Simulation summary

Crystal & Space group & System & lab value & Functional & Result \\
\hline
CdSnO2 & Pmm2 & under 4 GPa pressure & - & r²SCAN+D3(BJ) & mean electron effective mass 0.31 m_e \\
CsRbH2 & P4/mmm & - & - & PBEsol+D3(BJ) & elastic constant C13 -1.17 GPa; elastic constant C33 54.55 GPa; elastic constant C44 7.65 GPa; Poisson's ratio (Hill average) 0.191; longitudinal speed of sound in a polycrystal 2.993 km/s; transverse speed of sound in a polycrystal 1.849 km/s \\
Mg4Pd3In & P4/mmm & +1.2% uniaxial strain along [001] & - & HLE17 & calculated band gap 0.00 eV \\
C12H10Cl2HgN2O4 & P-1 & - & - & SCAN+rVV10 & calculated band gap 2.48 eV \\
Ag2CdZn3Ga2S8 & P1 & - & - & DFT (PBEsol) & volume 20.7 Å³/atom \\
gamma''-NbNi3 & - & - & - & AM05 & density of states within about 0.2 eV of the Fermi level 0.420 states/eV per atom; mean Fermi velocity 4.014 10⁵ m/s \\
CrNi5C2N2 & Cm & under 1.5 GPa pressure & - & r2SCAN meta-GGA & density of states within about 0.2 eV of the Fermi level 0.545 states/eV per atom \\
AlIn5P6 & P31m & - & - & DFT (PBEsol) & mean electron effective mass 0.08 m_e \\
Hf4Ta4MnFe7 & P-43m & - & - & SevenNet-l3i5 (machine-learned potential) & lowest optical phonon at the zone centre (negative if imaginary) 52.83 cm⁻¹ \\
Nb3CrAl2B2 & P3m1 & - & - & r2SCAN meta-GGA & elastic constant C33 250.4 GPa; elastic constant C44 139.7 GPa; Poisson's ratio (Hill average) 0.232; longitudinal speed of sound in a polycrystal 7.220 km/s; transverse speed of sound in a polycrystal 4.266 km/s; elastic Debye temperature 579.2 K \\
Nb3Mo2VC2N4 & Cm & - & - & r²SCAN+rVV10 & density of states within about 0.4 eV of the Fermi level 0.383 states/eV per atom \\
Ti2Fe2Ir2SnAl & P-4m2 & - & - & SCAN+rVV10 & density of states within about 0.2 eV of the Fermi level 0.333 states/eV per atom; spin polarisation near the Fermi level 95.48 %; largest spin moment on one atom 0.957 μB \\
Ga5AlN2As4 & P3m1 & - & - & DFT (PBEsol) & formation energy -0.15 eV/atom \\
rosiaite (lead metaantimonate) & - & - & band gap = 3.54 eV (powder, UV-vis diffuse reflectance) & PBE0@PBE & calculated band gap 3.83 eV \\
cubic rubidium trichloromanganate & - & - & - & MACE-MPA-0 (machine-learned potential) & volume 26.3 Å³/atom \\
C6H8N3S5Re & P-1 & - & - & r²SCAN+D3(BJ) & mean electron effective mass 3.21 m_e \\